At the DFT-r2SCAN level, La2Cu2O5 in P4/mmm, #123 shows an average volume per atom of 13.3 Å³/atom. Measurements on La2Cu2O5 (Pbam) find a volume of 12.52 Å³/atom (296 K, diffraction). According to DFT-r2SCAN, CrFeNi2 in Pmma has a magnetic moment per atom of 0.00 Bohr magnetons per atom. At the DFT-HSE06 level, LaInBr4 in I41/amd, #141 shows a theoretical energy band gap of 3.16 eV. At the DFT-PBE level, LiSrBi in P63/mmc, #194 shows a theoretical energy band gap of 0.61 eV. According to r2SCAN+rVV10, Tl4InBr5 in R-3m has a magnetic moment per atom of 0.00 Bohr magnetons per atom. According to DFT-r2SCAN, NaBaFe2O6 in Fm-3m, #225 has a maximum local magnetic moment of 2.99 μB, a saturation magnetization of 0.81 T, a magnitude of the spin polarisation P at the Fermi energy of 47 % and a FM stabilisation energy against the most favourable competing order of 84 meV per magnetic atom. At the r2SCAN+U level, Na11Ni5O16 in Cm shows a maximum local magnetic moment of 0.76 μB, a saturation magnetization of 0.04 T and a FM stabilisation energy against the most favourable competing order of 1 meV per magnetic atom. According to r2SCAN+rVV10, Bi3O3SCl in P4/nmm, #129 has an average volume per atom of 17.9 Å³/atom. According to r2SCAN+rVV10, BaRhBi in P213 has a theoretical density of 8.13 g/cc, a formation energy ΔE_cp relative to the most competing phases of 104 meV/atom, a crystal binding energy relative to isolated atoms of 4.17 eV/atom and a D(E_F) of 0.25 per eV per atom. According to DFT-PBE, EuMnSi in Pnma, #62 has a formation energy of -0.32 eV/atom. At the DFT-HSE06 level, Cu(OH)F in P212121 shows a theoretical E_g (direct) of 4.22 eV. At the r2SCANh level, Cs2PtAu2(CN)4 in C2/m shows a theoretical energy band gap of 3.10 eV. At the DFT-r2SCAN level, RbCrCl3 in C2/m, #12 shows a theoretical density of 3.03 g/cc, a formation energy ΔE_cp relative to the most competing phases of 10 meV/atom and a crystal binding energy relative to isolated atoms of 3.41 eV/atom. At the DFT-PBE level, AlAsO4 in I41md shows a theoretical density of 4.91 g/cc, a formation energy ΔE_cp relative to the most competing phases of 74 meV/atom and a crystal binding energy relative to isolated atoms of 5.05 eV/atom. As measured, AlAsO4 (alarsite, P3121) has a density of 3.32 g/cm³. At the DFT-r2SCAN level, Sr2La2Cr3MoO12 in C2/m, #12 shows a formation energy of -2.97 eV/atom. According to r2SCAN+U, NaV4O10 in P21/m has a maximum local magnetic moment of 0.36 μB, a saturation magnetization of 0.06 T and a FM stabilisation energy against the most favourable competing order of 2 meV per magnetic atom. According to r2SCAN+rVV10, Ca4As2O in I4/mmm, #139 has a formation energy of -1.75 eV/atom. At the r2SCAN+rVV10 level, CuC6N2H8Cl in C2/c shows an exfoliation energy normalised by in-plane area of 15.8 meV Å⁻², an ionisation energy of a free-standing layer of 3.86 eV, an areal magnetization of an isolated monolayer of 0 μB per nm², a theoretical monolayer E_g,dir − E_g of 0.00 eV and a theoretical E_g(monolayer) − E_g(bulk) of 0.01 eV. According to r2SCAN+U, CuVF7 in C2/m has a maximum local magnetic moment of 0.72 μB, a saturation magnetization of 0.00 T and a FM stabilisation energy against the most favourable competing order of -92 meV per magnetic atom. According to DFT-r2SCAN, Ga2(BO3)F3 in P321, #150 has a theoretical density of 4.97 g/cc, a formation energy ΔE_cp relative to the most competing phases of -8 meV/atom and a crystal binding energy relative to isolated atoms of 5.17 eV/atom. At the DFT-r2SCAN level, Li5Cu9S9 in R3m (no spin) shows a formation energy of -0.65 eV/atom. According to DFT-r2SCAN, Na3W2Mo2O13 in I4/mmm, #139 has a formation energy of -2.23 eV/atom. At the r2SCAN+U level, CsFe2F7 in P4/mbm, #127 shows a formation energy of -2.76 eV/atom. According to DFT-r2SCAN, SrIr2PtIn4 in P4/mmm has an average volume per atom of 22.3 Å³/atom. At the DFT-r2SCAN level, NaRuB2O6 in P21 shows an energy change ΔE on sulphurisation with H2S of -3.25 eV per H₂S. At the DFT-r2SCAN level, Lu2HgF8 in C2/m shows a theoretical density of 8.64 g/cc, a formation energy ΔE_cp relative to the most competing phases of 52 meV/atom and a crystal binding energy relative to isolated atoms of 5.05 eV/atom. According to DFT-PBE, Li2YScMg2Si3 in Pm, #6 has a formation energy of -0.43 eV/atom. At the DFT-r2SCAN level, Ba2BiNbO6 in Fm-3m, #225 shows a formation energy of -2.68 eV/atom. According to r2SCAN linear response, Monte Carlo, KMn4AsS3 in Amm2, #38 (transition: Néel) has an antiferromagnetic ordering temperature T_N from linear-response exchange parameters of 542 K. According to DFT-PBE, antifluorite Li2O has a formation energy of -1.84 eV/atom. Experimentally, Li2O (Fm-3m) has a formation enthalpy of -142.4 kcal/mol (fluorite type, 298 K). At the DFT-PBE level, La2Co2Ni5B6 in C2/m shows a magnetic moment per atom of 0.00 Bohr magnetons per atom. According to r2SCAN+U, Na5Co2F12 in P-1, #2 (remark: the magnetic order is undecided) has a maximum local magnetic moment of 0.88 μB, a saturation magnetization of 0.05 T and a FM stabilisation energy against the most favourable competing order of 0.0 meV per magnetic atom.